Computed values

crystal, symmetry, case, functional, remark, result, expt.
Sn2Ge3Si7, P3m1, "neutral Ge vacancy (V_{Ge}) (site 1 of 3), 36-atom cell, from the pure elements", MACE-MPA-0 (machine-learned potential), doubtful, E_f 2.58 eV, -
Ti3HfCN3, R3m, -, PET-OMat-S (machine-learned potential), -, lowest zone-center optical phonon frequency (negative if imaginary) 114.0 cm⁻¹, -
Sb2SeTe2, R-3m, -, HSEsol, -, calculated electronic band gap 0.37 eV, "Sb2SeTe2 (alloy, R-3m): band gap 0.42 eV (98 K, FTIR)"
rock-salt TiC, Fm-3m, "(001) surface, 12.9 Å film", PET-MAD-S 1.6 (machine-learned potential), -, surface energy 1.99 J/m², TiC (Fm-3m): mean surface energy 1.19 J/m² (polycrystal)